DFT-r2SCAN predicts that CsCo3O6 in P6_3/mcm has a theoretical band gap of 0.54 eV. DFT-r2SCAN gives Rh5AgSn2 in C2/m a density ρ of 11.47 g cm⁻³, a decomposition energy ΔEd (compound minus competing phases) of 62 meV/atom, a cohesive energy per atom of 4.80 eV atom⁻¹ and a N(EF) of 0.78 per eV per atom. When WO2 (P21/c) is measured, the volume is 11.09 Å³/atom (diffraction). r2SCAN+U gives WO2 in Pbcn a volume per atom of 11.7 Å3/atom. DFT-r2SCAN predicts that LuCuSe2 in P3m1 has a ΔHf of -1.35 eV atom⁻¹.